Simulation summary

PBEsol gives FeAu₃ [Pmmn] (remark: without LO-TO splitting) a highest Γ-point phonon frequency of 179 cm⁻¹.

PBEsol gives MgCN2 [R-3m] (+2% biaxial strain in the (0001) plane) (remark: without LO-TO splitting) a highest Γ-point phonon frequency of 2125 cm⁻¹.

HISS predicts that SrNiAuCd [R3m] ((11-20)-plane biaxial strain: +4.5%) (remark: without LO-TO splitting) has a highest Γ-point phonon frequency of 189 cm⁻¹.

PBEsol gives AlZr₆Sn [P-6m2] (remark: without LO-TO splitting) a highest Γ-point phonon frequency of 244 cm⁻¹.

When InVO4 (Cmcm) is measured, the highest zone-centre phonon is 918 cm⁻¹ (Raman). r2SCAN gives wolframite-type InVO4 [P2/c] (remark: without LO-TO splitting) a highest Γ-point phonon frequency of 827 cm⁻¹.

SevenNet-l3i5 (machine-learned potential) predicts that BaTa₂O₆ [P-31m] (remark: without LO-TO splitting) has a highest Γ-point phonon frequency of 732 cm⁻¹.

HSE06 predicts that CrB-type YSi [Cmcm] (+1.5% biaxial strain in the (100) plane) (remark: without LO-TO splitting) has a highest Γ-point phonon frequency of 328 cm⁻¹.

HSE06 gives In₄AlPAs₄ [Imm2] (external pressure of 3 GPa) (remark: without LO-TO splitting) a highest Γ-point phonon frequency of 371 cm⁻¹.

PBEsol gives LiNbO3-type ZnTiO₃ (uniaxial strain ∥ [1-100]: -0.8%) (remark: without LO-TO splitting) a highest Γ-point phonon frequency of 769 cm⁻¹.

MACE-MPA-0 (machine-learned potential) predicts that AuCu [Pm-3m] (remark: without LO-TO splitting) has a highest Γ-point phonon frequency of 164 cm⁻¹.

PET-MAD-S 1.6+D3(BJ) (machine-learned potential) predicts that SbSe₂S₃F [P1] (constrained to the AsSe₂S₃F lattice) (remark: without LO-TO splitting) has a highest Γ-point phonon frequency of 459 cm⁻¹.

PBEsol gives In3Al2AsSb4 [R3m] (at 3 GPa) (remark: without LO-TO splitting) a highest Γ-point phonon frequency of 365 cm⁻¹.

rVV10 predicts that Ti4SnS5Se5 [P3m1] (remark: without LO-TO splitting) has a highest Γ-point phonon frequency of 338 cm⁻¹.

PBEsol gives SrCu₂SiS₃Se [P1] (remark: without LO-TO splitting) a highest Γ-point phonon frequency of 492 cm⁻¹.

MACE-MPA-0 (machine-learned potential) predicts that Ag₃AuSe₂ [R-3m] (remark: without LO-TO splitting) has a highest Γ-point phonon frequency of 257 cm⁻¹.

r2SCAN gives MnAl [Pm-3m] ((110)-plane biaxial strain: +1.6%) (remark: without LO-TO splitting) a highest Γ-point phonon frequency of 310 cm⁻¹.